1. GeSe<sub>2</sub> (space group Fdd2, No. 43): HSE06+D3 volume 27.9 Å3/atom
2. Ga<sub>3</sub>Pt<sub>2</sub> (space group P-3m1, No. 164): DFT (r2SCAN) volume 16.4 Å3/atom; vs observed: volume 15.95 Å³/atom (diffraction)
3. TaTiSb (space group I4/mmm, No. 139): DFT (r2SCAN) volume 19.4 Å3/atom
4. Ce<sub>3</sub>GeTe<sub>2</sub> (space group C2/m, No. 12): DFT (r2SCAN) volume 32.3 Å3/atom